Relaxed structures from a DFT study of Mn on Hf's site in HfZrO4 (Cmmm)

They can include metastable forms and reference structures, such as a clean host or a free molecule. Learned potentials proposed many of the starting structures, and made any amorphous part.

A periodic cell (Hf11MnO48Zr12, charge +1, net moment 4 μB), relaxed in HSE06 with forces of up to 0.15 eV/Å left:
72
Lattice="6.855 -6.8707 0 -6.855 -6.8707 0 0 0 -9.7154" pbc="T T T"
O -4.923 -6.872 -9.713
O 0 -12.487 -8.257
O 0 -1.258 -8.256
Zr 0.001 -10.311 -8.117
O -3.44 -8.971 -8.101
O 3.44 -8.97 -8.102
O 0.001 -8.205 -8.098
Zr -3.448 -6.872 -8.087
Zr 3.449 -6.872 -8.086
O 0.001 -5.539 -8.098
O -3.44 -4.773 -8.101
O 3.441 -4.774 -8.102
Zr 0.001 -3.432 -8.116
O -1.326 -10.351 -6.493
O 1.327 -10.349 -6.492
O -4.776 -6.872 -6.481
O -2.107 -6.872 -6.488
Hf 0.001 -6.872 -6.478
O 2.108 -6.872 -6.488
O 4.778 -6.872 -6.481
Hf -3.427 -3.435 -6.482
O -1.327 -3.394 -6.492
O 1.328 -3.395 -6.492
Hf 3.428 -3.438 -6.482
Hf 0.001 -0.002 -6.508
O 0.001 -12.436 -4.858
Zr 0.001 -10.326 -4.858
O -3.405 -8.979 -4.859
O 3.406 -8.979 -4.857
O 0.001 -8.209 -4.858
Zr -3.42 -6.872 -4.857
Zr 3.421 -6.872 -4.859
O 0.001 -5.535 -4.858
O -3.405 -4.765 -4.859
O 3.406 -4.765 -4.857
Zr 0.001 -3.419 -4.858
O 0.001 -1.308 -4.858
O 1.328 -10.351 -3.223
O -1.326 -10.349 -3.223
O -4.776 -6.872 -3.235
O -2.107 -6.872 -3.228
Hf 0 -6.872 -3.237
O 2.108 -6.872 -3.228
O 4.778 -6.872 -3.236
Hf -3.426 -3.438 -3.234
O -1.326 -3.395 -3.224
O 1.328 -3.394 -3.224
Hf 3.429 -3.436 -3.234
Hf 0 -0.002 -3.208
Zr 0.001 -10.311 -1.599
O -3.439 -8.97 -1.614
O 3.442 -8.97 -1.614
O 0.001 -8.205 -1.618
Zr -3.449 -6.872 -1.629
Zr 3.449 -6.872 -1.631
O 0.001 -5.539 -1.618
O -3.439 -4.774 -1.614
O 3.442 -4.774 -1.614
Zr 0 -3.431 -1.6
O 0.001 -12.486 -1.459
O 0.001 -1.259 -1.461
O -1.336 -10.288 0
O 1.338 -10.288 -0.001
O -2.135 -6.872 0
Hf 0.001 -6.871 -0.001
O 2.137 -6.872 -0.001
O 4.926 -6.872 -0.002
O -1.336 -3.456 0
O 1.337 -3.456 0
Hf -3.426 -3.437 0
Hf 3.428 -3.436 -0.001
Mn 0.002 -0.001 -0.001

A periodic cell (Hf11MnO48Zr12, net moment 3 μB), relaxed in HSE06:
72
Lattice="6.855 -6.8707 0 -6.855 -6.8707 0 0 0 -9.7154" pbc="T T T"
O 0.001 -12.475 -8.227
O 0.001 -1.27 -8.225
Zr 0.001 -10.34 -8.115
O -3.437 -8.977 -8.097
O 3.439 -8.977 -8.097
O 0.001 -8.211 -8.101
Zr -3.485 -6.872 -8.106
Zr 3.487 -6.872 -8.106
O 0.001 -5.533 -8.101
O -3.437 -4.767 -8.097
O 3.439 -4.767 -8.097
Zr 0.001 -3.403 -8.115
O -1.328 -10.345 -6.488
O 1.33 -10.345 -6.488
O -4.773 -6.872 -6.47
O -2.105 -6.872 -6.497
Hf 0.001 -6.872 -6.487
O 2.107 -6.872 -6.497
O 4.774 -6.872 -6.469
Hf -3.427 -3.436 -6.48
O -1.328 -3.398 -6.488
O 1.33 -3.399 -6.488
Hf 3.428 -3.437 -6.48
Hf 0.001 -0.002 -6.517
O 0.001 -12.427 -4.859
Zr 0.001 -10.326 -4.858
O -3.404 -8.979 -4.858
O 3.406 -8.978 -4.858
O 0.001 -8.207 -4.858
Zr -3.404 -6.872 -4.858
Zr 3.406 -6.872 -4.858
O 0.001 -5.538 -4.858
O -3.404 -4.766 -4.858
O 3.406 -4.766 -4.858
Zr 0.001 -3.419 -4.858
O 0.001 -1.317 -4.858
O -1.328 -10.346 -3.228
O 1.329 -10.346 -3.228
O -4.773 -6.871 -3.247
O -2.105 -6.872 -3.219
Hf 0.001 -6.872 -3.229
O 2.107 -6.872 -3.219
O 4.774 -6.871 -3.247
Hf -3.426 -3.437 -3.236
O -1.328 -3.4 -3.228
O 1.33 -3.399 -3.228
Hf 3.428 -3.437 -3.237
Hf 0.001 -0.002 -3.198
Zr 0.001 -10.34 -1.601
O -3.437 -8.978 -1.619
O 3.439 -8.978 -1.619
O 0.001 -8.211 -1.615
Zr -3.485 -6.873 -1.61
Zr 3.487 -6.872 -1.61
O 0.001 -5.533 -1.615
O -3.437 -4.767 -1.619
O 3.439 -4.767 -1.619
Zr 0.001 -3.402 -1.601
O 0.001 -12.475 -1.488
O 0.001 -1.27 -1.492
O -1.337 -10.291 0
O 1.339 -10.291 0
O -4.882 -6.872 0
O -2.134 -6.872 0
Hf 0.001 -6.871 0
O 2.136 -6.872 0
O 4.884 -6.872 0
O -1.337 -3.453 -0.001
O 1.339 -3.453 0
Hf -3.427 -3.437 0
Hf 3.428 -3.437 0
Mn 0.001 0 0

A periodic cell (Hf11MnO48Zr12, charge -1, net moment 4 μB), relaxed in HSE06 with forces of up to 0.13 eV/Å left:
72
Lattice="6.855 -6.8707 0 -6.855 -6.8707 0 0 0 -9.7154" pbc="T T T"
O 0.001 -12.442 -8.168
O 0.001 -1.291 -8.185
Zr 0.001 -10.351 -8.109
O -3.417 -8.984 -8.093
O 3.419 -8.984 -8.093
O 0 -8.213 -8.094
Zr -3.457 -6.872 -8.119
Zr 3.459 -6.872 -8.121
O 0 -5.528 -8.094
O -3.418 -4.759 -8.092
O 3.42 -4.76 -8.091
Zr 0.001 -3.392 -8.113
O -1.331 -10.333 -6.481
O 1.333 -10.332 -6.481
Hf -6.854 -6.869 -6.531
O -4.764 -6.874 -6.476
O -2.088 -6.872 -6.468
Hf 0.001 -6.872 -6.483
O 2.091 -6.872 -6.469
O 4.764 -6.874 -6.476
Hf -3.427 -3.436 -6.481
O -1.33 -3.405 -6.485
O 1.332 -3.406 -6.485
Hf 3.428 -3.435 -6.481
O 0 -12.42 -4.859
Zr 0.001 -10.331 -4.857
O -3.417 -8.981 -4.857
O 3.419 -8.981 -4.857
O 0.001 -8.214 -4.858
Zr -3.411 -6.872 -4.858
Zr 3.413 -6.872 -4.858
O 0.001 -5.53 -4.858
O -3.417 -4.763 -4.859
O 3.419 -4.763 -4.859
Zr 0.001 -3.413 -4.86
O 0 -1.324 -4.857
O -1.331 -10.338 -3.231
O 1.332 -10.339 -3.231
O -4.764 -6.87 -3.24
O -2.088 -6.872 -3.248
Hf 0.001 -6.872 -3.233
O 2.091 -6.872 -3.247
O 4.764 -6.87 -3.239
Hf -3.426 -3.438 -3.235
O -1.331 -3.412 -3.235
O 1.332 -3.411 -3.235
Hf 3.428 -3.437 -3.236
Hf 0.001 -0.004 -3.186
Zr 0.001 -10.352 -1.603
O -3.418 -8.985 -1.624
O 3.419 -8.984 -1.625
O 0.001 -8.216 -1.622
Zr -3.457 -6.873 -1.597
Zr 3.458 -6.872 -1.594
O 0.001 -5.531 -1.622
O -3.418 -4.76 -1.623
O 3.419 -4.76 -1.624
Zr 0.001 -3.393 -1.606
O 0.001 -12.453 -1.531
O 0.001 -1.302 -1.548
O -1.339 -10.3 0
O 1.341 -10.3 0
O -4.697 -6.872 0
O -2.081 -6.872 0
Hf 0 -6.872 -0.001
O 2.081 -6.872 0
O 4.701 -6.872 -0.001
Hf -3.427 -3.436 0
O -1.339 -3.445 -0.001
O 1.341 -3.445 -0.001
Hf 3.428 -3.437 0
Mn 0.001 -0.002 0

A periodic cell (Hf11MnO48Zr12, charge -2, net moment 5 μB), relaxed in HSE06 with forces of up to 0.12 eV/Å left:
72
Lattice="6.855 -6.8707 0 -6.855 -6.8707 0 0 0 -9.7154" pbc="T T T"
Zr 0.001 -10.351 -8.099
O -3.434 -8.984 -8.094
O 3.436 -8.984 -8.094
O 0 -8.198 -8.094
Zr -3.466 -6.872 -8.123
Zr 3.468 -6.872 -8.122
O 0.001 -5.546 -8.094
O -3.434 -4.76 -8.094
O 3.436 -4.76 -8.095
Zr 0 -3.393 -8.098
O 0.001 -12.352 -7.989
O 0.001 -1.392 -7.989
O -1.343 -10.272 -6.467
O 1.345 -10.272 -6.467
O -4.747 -6.872 -6.468
O -2.092 -6.872 -6.476
Hf 0.001 -6.872 -6.489
O 2.094 -6.872 -6.476
O 4.75 -6.872 -6.468
O -1.343 -3.472 -6.467
O 1.345 -3.472 -6.467
Hf -3.427 -3.437 -6.478
Hf 3.428 -3.437 -6.478
Hf 0.001 -0.001 -6.51
O 0.001 -12.396 -4.858
Zr 0.001 -10.318 -4.857
O -3.442 -8.98 -4.858
O 3.444 -8.98 -4.858
O 0.001 -8.2 -4.858
Zr -3.405 -6.872 -4.857
Zr 3.407 -6.872 -4.858
O 0.001 -5.545 -4.858
O -3.442 -4.764 -4.858
O 3.444 -4.764 -4.858
Zr 0.001 -3.426 -4.858
O 0.001 -1.348 -4.858
O -1.344 -10.272 -3.249
O 1.345 -10.272 -3.249
O -4.748 -6.872 -3.248
O -2.092 -6.872 -3.24
Hf 0.001 -6.872 -3.227
O 2.094 -6.872 -3.24
O 4.75 -6.872 -3.248
O -1.344 -3.472 -3.249
O 1.345 -3.472 -3.249
Hf -3.427 -3.437 -3.237
Hf 3.429 -3.437 -3.237
Hf 0.001 -0.001 -3.206
O 0.001 -12.352 -1.727
O 0.001 -1.393 -1.727
Zr 0.001 -10.351 -1.618
O -3.434 -8.983 -1.622
O 3.436 -8.983 -1.622
O 0.001 -8.198 -1.622
Zr -3.467 -6.872 -1.594
Zr 3.468 -6.872 -1.594
O 0.001 -5.546 -1.622
O -3.434 -4.761 -1.622
O 3.436 -4.761 -1.622
Zr 0.001 -3.393 -1.618
O -1.341 -10.301 0
O 1.343 -10.3 0
O -4.71 -6.872 0
O -2.086 -6.872 -0.001
Hf 0.001 -6.872 -0.001
O 2.088 -6.872 0
O 4.712 -6.872 0
Hf -3.427 -3.437 -0.001
O -1.341 -3.443 0
O 1.342 -3.443 0
Hf 3.428 -3.437 -0.001
Mn 0.001 -0.002 -0.001

A periodic cell (Hf11MnO48Zr12, charge -3), relaxed in HSE06 with forces of up to 0.10 eV/Å left:
72
Lattice="6.855 -6.8707 0 -6.855 -6.8707 0 0 0 -9.7154" pbc="T T T"
Hf -3.427 -10.302 -9.703
O -1.348 -10.261 -9.709
O 1.349 -10.261 -9.701
Hf 3.428 -10.301 -9.703
Hf -0.004 -6.866 -9.7
O 2.106 -6.866 -9.707
O 4.748 -6.866 -9.701
O -1.348 -3.471 -9.709
O 1.348 -3.471 -9.701
O -4.749 -6.866 -9.624
Zr -0.003 -10.376 -8.101
O -3.424 -8.985 -8.079
O 3.443 -8.979 -8.083
O -0.005 -8.19 -8.085
Zr -3.453 -6.866 -8.116
Zr 3.513 -6.866 -8.129
O -0.005 -5.542 -8.085
O 3.442 -4.753 -8.082
O -3.424 -4.747 -8.079
Zr -0.003 -3.355 -8.1
O 0.002 -12.35 -8.027
O 0.001 -1.381 -8.028
Hf -6.837 -6.866 -6.553
Hf -3.427 -10.302 -6.466
O -1.346 -10.278 -6.46
O 1.347 -10.275 -6.462
Hf 3.427 -10.3 -6.466
O -4.743 -6.866 -6.453
Hf 0.013 -6.866 -6.478
O 2.103 -6.866 -6.465
O 4.76 -6.866 -6.457
O -1.346 -3.453 -6.46
O 1.347 -3.457 -6.462
O -2.081 -6.866 -6.446
Zr -0.001 -10.346 -4.853
Zr -0.001 -3.386 -4.853
O -0.002 -12.393 -4.849
O -3.439 -8.975 -4.848
O 3.444 -8.974 -4.846
O -0.001 -8.196 -4.849
Zr -3.389 -6.866 -4.841
Zr 3.403 -6.866 -4.849
O -0.001 -5.536 -4.849
O -3.439 -4.757 -4.848
O 3.445 -4.758 -4.846
O -0.002 -1.339 -4.848
O -4.766 -6.866 -3.263
Hf -3.427 -10.3 -3.229
O -1.349 -10.251 -3.243
O 1.349 -10.255 -3.249
Hf 3.428 -10.303 -3.23
O -2.112 -6.866 -3.201
Hf -0.013 -6.866 -3.223
O 2.096 -6.866 -3.228
O 4.754 -6.866 -3.244
O -1.35 -3.481 -3.243
O 1.349 -3.476 -3.249
Hf 6.85 -6.866 -3.108
O 0 -12.285 -1.705
O 0 -1.447 -1.706
Zr 0.004 -10.32 -1.61
O -3.475 -8.976 -1.609
O 3.451 -8.981 -1.614
O 0.007 -8.179 -1.611
Zr -3.584 -6.866 -1.563
Zr 3.509 -6.866 -1.58
O 0.007 -5.553 -1.611
O -3.475 -4.756 -1.609
O 3.451 -4.751 -1.613
Zr 0.004 -3.412 -1.611
Mn -6.815 -6.867 -0.178
O -2.106 -6.866 -0.009

A periodic cell (Hf11MnO48Zr12, charge +3), relaxed in HSE06 with forces of up to 0.16 eV/Å left:
72
Lattice="6.855 -6.8707 0 -6.855 -6.8707 0 0 0 -9.7154" pbc="T T T"
O 0 -12.481 -8.257
O 0 -1.26 -8.266
Zr 0.001 -10.33 -8.119
O -3.459 -8.955 -8.111
O 3.461 -8.956 -8.11
O 0.001 -8.202 -8.092
O 0.001 -5.542 -8.093
O -3.459 -4.788 -8.11
O 3.461 -4.787 -8.11
Zr 0.001 -3.422 -8.119
Zr -3.329 -6.871 -8.02
Zr 3.326 -6.871 -8.017
O -1.33 -10.341 -6.488
O 1.333 -10.342 -6.49
O -4.768 -6.874 -6.502
Hf 0 -6.872 -6.463
O 4.771 -6.873 -6.505
Hf -3.426 -3.435 -6.475
O -1.33 -3.4 -6.489
O 1.332 -3.399 -6.491
Hf 3.429 -3.436 -6.475
Hf 0 0 -6.543
O -2.1 -6.872 -6.444
O 2.1 -6.872 -6.443
O 0 -12.437 -4.859
Zr 0.001 -10.314 -4.858
O -3.414 -8.977 -4.857
O 3.416 -8.977 -4.858
O 0 -8.206 -4.858
Zr -3.512 -6.872 -4.856
Zr 3.515 -6.872 -4.86
O 0 -5.537 -4.858
O -3.414 -4.767 -4.858
O 3.416 -4.767 -4.859
Zr 0.001 -3.426 -4.858
O 0 -1.307 -4.856
O -2.099 -6.872 -3.272
Hf 0 -6.871 -3.253
O 2.102 -6.872 -3.273
O -1.33 -10.344 -3.225
O 1.332 -10.343 -3.228
Hf -6.854 -6.87 -3.175
O -4.77 -6.872 -3.212
O 4.769 -6.872 -3.214
Hf -3.426 -3.437 -3.241
O -1.33 -3.401 -3.225
O 1.332 -3.402 -3.227
Hf 3.428 -3.436 -3.241
Zr -3.327 -6.872 -1.697
Zr 3.327 -6.872 -1.697
Zr 0.002 -10.328 -1.597
O -3.459 -8.957 -1.606
O 3.461 -8.955 -1.606
O 0.001 -8.202 -1.624
O 0.001 -5.542 -1.623
O -3.46 -4.787 -1.606
O 3.461 -4.789 -1.605
Zr 0.002 -3.421 -1.597
O 0.001 -12.482 -1.457
O 0.001 -1.26 -1.452
O -1.34 -10.278 0
O 1.342 -10.277 0
O -4.947 -6.874 -0.001
O -2.123 -6.872 -0.001
Hf 0 -6.876 0
O 2.125 -6.872 0
O 4.951 -6.874 0
O -1.34 -3.467 0
O 1.342 -3.467 -0.001
Hf -3.426 -3.436 0
Hf 3.429 -3.436 0
Mn -0.001 -0.007 -0.001

A periodic cell (Hf11MnO48Zr12, charge -3, net moment 4 μB), relaxed in HSE06:
72
Lattice="6.855 -6.8707 0 -6.855 -6.8707 0 0 0 -9.7154" pbc="T T T"
O 1.334 -10.292 -9.712
O 2.082 -6.875 -9.714
O 1.333 -3.442 -9.711
Zr -0.004 -10.35 -8.096
O -3.432 -8.988 -8.094
O 3.447 -8.99 -8.094
O -0.003 -8.199 -8.095
Zr -3.462 -6.872 -8.118
Zr 3.469 -6.871 -8.121
O 0 -5.545 -8.095
O -3.441 -4.756 -8.094
O 3.44 -4.754 -8.093
Zr -0.006 -3.393 -8.096
O 0.005 -12.348 -7.985
O -0.012 -1.393 -7.989
O -1.338 -10.272 -6.465
O 1.338 -10.266 -6.464
O -4.756 -6.877 -6.469
O -2.085 -6.868 -6.477
Hf 0.002 -6.871 -6.488
O 2.087 -6.877 -6.475
O 4.758 -6.868 -6.463
O -1.338 -3.477 -6.461
O 1.338 -3.468 -6.47
Hf -3.428 -3.436 -6.478
Hf 3.426 -3.436 -6.477
Hf 0.001 -0.002 -6.509
O 0 -12.393 -4.858
Zr 0 -10.317 -4.859
O -3.434 -8.984 -4.857
O 3.442 -8.984 -4.858
O -0.007 -8.199 -4.857
Zr -3.408 -6.871 -4.857
Zr 3.41 -6.873 -4.859
O 0.009 -5.545 -4.859
O -3.441 -4.76 -4.859
O 3.435 -4.76 -4.859
Zr 0.002 -3.428 -4.857
O 0.002 -1.351 -4.858
O 1.34 -10.267 -3.255
O -4.756 -6.876 -3.253
O -1.336 -3.478 -3.252
O 1.34 -3.472 -3.251
Hf -3.424 -10.308 -3.239
O -1.336 -10.276 -3.246
O -2.085 -6.867 -3.242
Hf 0 -6.873 -3.228
O 2.087 -6.876 -3.239
O 4.757 -6.867 -3.247
Hf -3.425 -3.437 -3.238
Hf 0.001 -0.001 -3.207
O 0.013 -12.351 -1.728
O -0.003 -1.397 -1.732
Zr 0.008 -10.351 -1.62
O -3.438 -8.99 -1.623
O 3.442 -8.988 -1.622
O 0.001 -8.199 -1.621
Zr -3.467 -6.873 -1.595
Zr 3.464 -6.872 -1.597
O 0.005 -5.545 -1.621
O -3.445 -4.754 -1.622
O 3.434 -4.756 -1.622
Zr 0.006 -3.394 -1.62
O -1.332 -10.302 -0.005
O -4.711 -6.877 0
O -2.08 -6.869 -0.002
Hf 0.001 -6.872 0
O 4.713 -6.867 -0.001
O -1.333 -3.452 -0.005
Hf -3.427 -3.437 0
Hf 3.428 -3.437 0
Mn 0.001 -0.001 0

A periodic cell (Hf11MnO48Zr12, charge +1, net moment 2 μB), relaxed in HSE06 with forces of up to 0.14 eV/Å left:
72
Lattice="6.855 -6.8707 0 -6.855 -6.8707 0 0 0 -9.7154" pbc="T T T"
O -4.909 -6.872 -9.714
O 0 -12.483 -8.249
O 0 -1.262 -8.249
Zr 0.001 -10.319 -8.113
O -3.437 -8.973 -8.1
O 3.437 -8.973 -8.1
O 0.001 -8.209 -8.101
Zr -3.46 -6.872 -8.091
Zr 3.464 -6.872 -8.092
O 0.001 -5.537 -8.1
O -3.437 -4.77 -8.1
O 3.437 -4.771 -8.1
Zr 0.001 -3.428 -8.113
O -1.327 -10.35 -6.49
O 1.328 -10.349 -6.49
O -4.777 -6.872 -6.476
O -2.106 -6.872 -6.491
Hf 0.001 -6.874 -6.481
O 2.108 -6.872 -6.492
O 4.778 -6.872 -6.477
Hf -3.427 -3.435 -6.479
O -1.327 -3.394 -6.491
O 1.329 -3.395 -6.491
Hf 3.428 -3.437 -6.479
Hf 0.001 0 -6.508
O 0.001 -12.432 -4.858
Zr 0.001 -10.325 -4.858
O -3.404 -8.978 -4.858
O 3.406 -8.978 -4.857
O 0.001 -8.208 -4.857
Zr -3.412 -6.872 -4.857
Zr 3.414 -6.872 -4.859
O 0.001 -5.537 -4.859
O -3.404 -4.766 -4.859
O 3.406 -4.766 -4.858
Zr 0.001 -3.421 -4.858
O 0.001 -1.312 -4.858
O 1.329 -10.35 -3.225
O -1.327 -10.349 -3.225
O -4.777 -6.871 -3.239
O -2.106 -6.872 -3.224
Hf 0.001 -6.87 -3.235
O 2.108 -6.872 -3.225
O 4.779 -6.871 -3.24
Hf -3.426 -3.438 -3.237
O -1.327 -3.396 -3.226
O 1.329 -3.395 -3.226
Hf 3.428 -3.436 -3.237
Hf 0.001 -0.004 -3.208
Zr 0.001 -10.315 -1.603
O -3.436 -8.973 -1.616
O 3.439 -8.974 -1.617
O 0.001 -8.207 -1.616
Zr -3.462 -6.872 -1.624
Zr 3.462 -6.872 -1.625
O 0.001 -5.536 -1.615
O -3.435 -4.771 -1.616
O 3.438 -4.77 -1.616
Zr 0.001 -3.424 -1.603
O 0.001 -12.483 -1.465
O 0.001 -1.262 -1.469
O -1.335 -10.289 0
O 1.337 -10.289 -0.001
O -2.134 -6.872 0
Hf 0.001 -6.871 0
O 2.136 -6.872 0
O 4.91 -6.872 -0.002
O -1.335 -3.455 0
O 1.337 -3.455 0
Hf -3.426 -3.436 0
Hf 3.428 -3.437 0
Mn 0 -0.001 0

A periodic cell (Hf11MnO48Zr12, charge +3), relaxed in DD-RSH-CAM with forces of up to 0.24 eV/Å left:
72
Lattice="6.855 -6.8707 0 -6.855 -6.8707 0 0 0 -9.7154" pbc="T T T"
O -1.327 -10.312 -9.692
O 4.925 -6.807 -9.671
O -5.542 -6.346 -9.177
O 0.286 -12.596 -8.448
O -0.141 -1.295 -8.295
Zr 0.029 -10.149 -8.131
O 3.429 -8.959 -8.116
O -3.468 -8.932 -8.131
O 0.012 -8.164 -8.105
Zr 3.365 -6.86 -8.06
O -0.014 -5.552 -8.116
O -3.428 -4.769 -8.102
O 3.416 -4.765 -8.11
Zr -0.018 -3.423 -8.133
Zr -3.338 -6.843 -8.007
O -1.313 -10.37 -6.543
O 1.324 -10.349 -6.516
Hf 3.432 -10.295 -6.487
O -4.781 -6.891 -6.496
O -2.105 -6.854 -6.474
O 2.122 -6.86 -6.479
Hf 0.031 -6.817 -6.464
O 4.797 -6.841 -6.52
O -1.323 -3.407 -6.481
O 1.313 -3.378 -6.503
Hf 3.42 -3.428 -6.501
Hf -0.002 -0.191 -6.475
O 0.017 -12.487 -4.895
Zr -0.009 -10.344 -4.893
O -3.419 -8.963 -4.878
O 3.418 -8.963 -4.869
O 0.025 -8.223 -4.902
Zr -3.519 -6.862 -4.883
Zr 3.51 -6.854 -4.872
O -3.426 -4.764 -4.864
O 3.413 -4.751 -4.87
Zr 0.001 -3.472 -4.857
O 0.029 -5.564 -4.846
O 0.011 -1.338 -4.849
Hf -3.428 -10.29 -3.254
O -1.326 -10.341 -3.26
Hf 0.069 -6.972 -3.274
O -2.054 -6.879 -3.321
Hf 0.019 -13.656 -3.238
O 1.305 -10.367 -3.239
Hf 3.414 -10.29 -3.249
O -4.742 -6.874 -3.2
O 2.142 -6.881 -3.245
O 4.793 -6.902 -3.238
O -1.325 -3.404 -3.227
O 1.321 -3.396 -3.224
Zr -3.203 -6.86 -1.783
Zr 3.403 -6.853 -1.679
O -0.015 -5.587 -1.653
Zr -0.03 -10.374 -1.61
O 3.453 -8.959 -1.616
O -3.448 -8.929 -1.607
O -0.037 -8.219 -1.622
O -3.446 -4.793 -1.627
O 3.441 -4.76 -1.634
Zr 0.002 -3.556 -1.62
O -0.116 -12.533 -1.52
O 0.042 -1.235 -1.331
Mn 6.587 -7.003 -0.106
O 1.324 -10.275 -0.027
Hf 3.424 -10.308 -0.012
O -2.178 -6.86 -0.003
Hf 0.014 -6.865 -0.024
O 2.128 -6.864 -0.024
O -1.336 -3.494 -0.036
O 1.322 -3.479 -0.018
Hf 3.423 -3.432 -0.006

A periodic cell (Hf11MnO48Zr12, charge +3, net moment 2 μB), relaxed in DD-RSH-CAM with forces of up to 0.27 eV/Å left:
72
Lattice="6.855 -6.8707 0 -6.855 -6.8707 0 0 0 -9.7154" pbc="T T T"
O -1.327 -10.326 -9.687
O -2.176 -6.872 -9.714
O -5.411 -6.304 -9.124
O 0.4 -12.577 -8.409
O -0.141 -1.268 -8.264
Zr 0.03 -10.135 -8.122
O 3.413 -8.969 -8.109
O -3.467 -8.933 -8.131
O -0.005 -8.157 -8.093
Zr 3.415 -6.868 -8.1
O -0.019 -5.537 -8.126
O -3.396 -4.761 -8.097
O 3.4 -4.757 -8.114
Zr -0.025 -3.418 -8.144
Zr -3.327 -6.841 -7.997
O -1.321 -10.366 -6.546
O 1.32 -10.342 -6.515
Hf 3.43 -10.295 -6.484
O -4.775 -6.904 -6.482
O 2.123 -6.857 -6.483
O -2.097 -6.849 -6.461
Hf 0.05 -6.79 -6.468
O 4.805 -6.835 -6.517
O -1.319 -3.386 -6.483
O 1.3 -3.367 -6.509
Hf 3.408 -3.429 -6.5
Hf 0.003 -0.205 -6.468
O 0.016 -12.461 -4.932
Zr -0.016 -10.319 -4.897
O -3.419 -8.969 -4.873
O 3.421 -8.969 -4.864
O 0.023 -8.222 -4.917
Zr -3.508 -6.87 -4.883
Zr 3.483 -6.861 -4.876
O -3.434 -4.771 -4.865
O 3.405 -4.753 -4.871
Zr -0.004 -3.462 -4.857
O 0.035 -5.556 -4.839
O 0.015 -1.319 -4.82
Hf 0.015 -13.588 -3.292
O -1.331 -10.365 -3.256
Hf 0.092 -6.992 -3.285
O -2.046 -6.887 -3.324
O 2.135 -6.89 -3.261
Hf 3.415 -3.426 -3.254
O 1.296 -10.389 -3.242
Hf 3.407 -10.297 -3.25
O -4.748 -6.876 -3.183
O 4.808 -6.883 -3.235
O -1.33 -3.427 -3.229
O 1.309 -3.411 -3.219
Zr -3.191 -6.859 -1.779
O -0.033 -5.632 -1.659
Zr -0.027 -10.369 -1.607
O 3.432 -8.975 -1.632
O -3.454 -8.926 -1.61
O -0.042 -8.239 -1.623
Zr 3.434 -6.861 -1.646
O -3.44 -4.798 -1.622
O 3.417 -4.754 -1.635
Zr -0.014 -3.643 -1.636
O -0.082 -12.544 -1.491
O -0.044 -1.306 -1.418
O 1.32 -10.265 -0.02
Hf 3.42 -10.301 -0.013
Hf 0.018 -6.888 -0.014
O 2.098 -6.871 -0.022
O 4.793 -6.869 -0.018
Mn 6.623 -6.911 -0.024
O -1.338 -3.475 -0.048
O 1.307 -3.436 -0.041
Hf 3.418 -3.429 -0.009

A periodic cell (Hf11MnO48Zr12, net moment 3 μB), relaxed in DD-RSH-CAM with forces of up to 0.18 eV/Å left:
72
Lattice="6.855 -6.8707 0 -6.855 -6.8707 0 0 0 -9.7154" pbc="T T T"
O 0.001 -12.477 -8.223
O 0.001 -1.268 -8.222
Zr 0.001 -10.338 -8.116
O -3.439 -8.98 -8.097
O 3.441 -8.98 -8.097
O 0.001 -8.207 -8.101
Zr -3.484 -6.872 -8.104
Zr 3.485 -6.872 -8.104
O 0.001 -5.537 -8.101
O -3.439 -4.764 -8.097
O 3.44 -4.764 -8.097
Zr 0.001 -3.406 -8.117
O -1.323 -10.343 -6.489
O 1.325 -10.343 -6.489
O -4.77 -6.872 -6.471
O -2.111 -6.872 -6.494
Hf 0.001 -6.872 -6.487
O 2.113 -6.872 -6.494
O 4.771 -6.872 -6.471
Hf -3.427 -3.436 -6.48
O -1.323 -3.4 -6.489
O 1.325 -3.401 -6.489
Hf 3.428 -3.437 -6.48
Hf 0.001 -0.002 -6.515
O 0.001 -12.427 -4.859
Zr 0.001 -10.326 -4.858
O -3.405 -8.981 -4.858
O 3.407 -8.981 -4.858
O 0.001 -8.204 -4.858
Zr -3.408 -6.872 -4.859
Zr 3.41 -6.872 -4.858
O 0.001 -5.54 -4.858
O -3.406 -4.763 -4.858
O 3.407 -4.763 -4.858
Zr 0.001 -3.419 -4.858
O 0.001 -1.317 -4.858
O -1.323 -10.344 -3.227
O 1.324 -10.344 -3.227
O -4.769 -6.871 -3.245
O -2.111 -6.872 -3.222
Hf 0.001 -6.872 -3.229
O 2.112 -6.872 -3.222
O 4.771 -6.871 -3.245
Hf -3.426 -3.437 -3.236
O -1.323 -3.402 -3.228
O 1.325 -3.401 -3.228
Hf 3.428 -3.437 -3.236
Hf 0.001 -0.002 -3.201
Zr 0.001 -10.337 -1.599
O -3.439 -8.98 -1.619
O 3.441 -8.98 -1.619
O 0.001 -8.207 -1.615
Zr -3.484 -6.873 -1.612
Zr 3.485 -6.872 -1.612
O 0.001 -5.537 -1.615
O -3.439 -4.764 -1.619
O 3.441 -4.764 -1.619
Zr 0.001 -3.405 -1.6
O 0.001 -12.477 -1.492
O 0.001 -1.268 -1.496
O -1.333 -10.291 0
O 1.334 -10.291 0
O -4.876 -6.872 0
O -2.141 -6.872 0
Hf 0.001 -6.871 0
O 2.142 -6.872 0
O 4.878 -6.872 0
O -1.333 -3.453 -0.001
O 1.334 -3.453 0
Hf -3.426 -3.437 0
Hf 3.428 -3.437 0
Mn 0.001 0 0
